Simulation summary

GGA-PBE run on CuPt-ordered AlGaAs2 finished: atomic volume = 23.9 Å3/atom
rigid-ion Morse (force field) run on zirconia (space group P42/nmc), biaxial ε_∥ = +1.5%, (110) plane (remark: doubtful) finished: elastic strain energy = 11.20 meV/atom, half-trace of the in-plane stress tensor (compression negative) = 10.57 GPa
DFT-LDA run on AlGa2Sb3 (space group P3m1) finished: calculated bandgap = 0.20 eV
GGA-PBEsol run on GeSi3O8 (space group C2), biaxial ε_∥ = +1.6%, (001) plane finished: atomic volume = 15.3 Å3/atom
HSE06@PBE run on GaTe, sheet, +1.5% biaxial strain in its plane finished: ionization potential = 5.60 eV
WC run on Ni3S2 (space group R32), -0.8% uniaxial strain along [11-20] finished: calculated bandgap = 0.00 eV [experiment: unstrained Ni3S2 (R32): band gap = 0 eV (a metal, no gap)]
GGA-PBEsol run on HfCdAs2O8 (space group I-4m2), -2.4% biaxial strain in (001), no Poisson relaxation (remark: doubtful) finished: elastic strain energy = 17.05 meV/atom
SevenNet-0 (machine-learned potential) run on NbTaLi2Se6 (space group R3) finished: atomic volume = 22.7 Å3/atom
MACE-MPA-0+D3(BJ) (machine-learned potential) run on Zr3HfO8 (space group P1), biaxial ε_∥ = -1.5%, (001) plane finished: elastic strain energy = 6.223 meV/atom, half-trace of the in-plane stress tensor (compression negative) = -5.487 GPa
PET-OMAD-S (machine-learned potential) run on SnGeSiN4 (space group Pm), +3% biaxial strain in the (100) plane finished: elastic strain energy = 19.75 meV/atom, half-trace of the in-plane stress tensor (compression negative) = 7.885 GPa
GGA-PBE run on Mg2GaAlIn2O8 (space group Pm), +3% uniaxial deformation along [001], cell otherwise fixed finished: average distance from each atom to its closest neighbor = 2.001 Å, distance from indium to the closest atom in its first coordination shell = 2.220 Å, maximum first-shell In–neighbour separation r_max = 2.267 Å
WC run on Zr6BSn2 (space group P-62m) (remark: doubtful) finished: N(E) within ~0.2 eV of E_F = 0.675 states/eV per atom